Simulation summary

Si2CGe (No. 6), -2.25% biaxial strain in the (001) plane, other dimensions held
functional: DFT (PBEsol)
density of states within about 0.4 eV of the Fermi level: 0.143 states/eV per atom
mean in-plane stress, positive in tension: -7.534 GPa

ordered HgS0.5Te0.5 (No. 166), on the lattice of Pb2STe
functional: DFT (PBEsol)
density of states within about 0.2 eV of the Fermi level: 0.697 states/eV per atom
mean Fermi velocity: 4.395 10⁵ m/s

Heusler FeCo2In, at 9 GPa
functional: DFT-LDA
remark: without LO-TO splitting
highest zone-center phonon frequency: 274 cm-1

YInN2 (No. 123)
functional: DFT (PBE)
volume: 14.0 Å³/atom

AlAsO4 (aluminum arsenate) (No. 82)
functional: DFT-LDA
volume: 14.5 Å³/atom
measured: AlAsO4 (P3121): volume 13.66 Å³/atom (diffraction)

Cs2Pb2Cl3Br3 (No. 115), at 1 GPa
functional: DFT (PBEsol)
lattice constant a: 5.672 Å
lattice constant c: 11.37 Å
density: 4.660 g/cm³
mean distance to the nearest neighbour: 3.047 Å
shortest distance from Cl to its first shell of neighbours: 2.761 Å
longest distance from Cl to its first shell of neighbours: 2.837 Å

ordered Mg0.4Zn0.6O (No. 44), +3% biaxial strain in the (010) plane
functional: DFT (PBEsol)
mean electron effective mass: 0.22 m_e

Bi2O2Se (bismuth oxyselenide) (No. 139)
functional: r2SCAN meta-GGA
volume: 18.6 Å³/atom
measured: volume 18.49 Å³/atom (diffraction)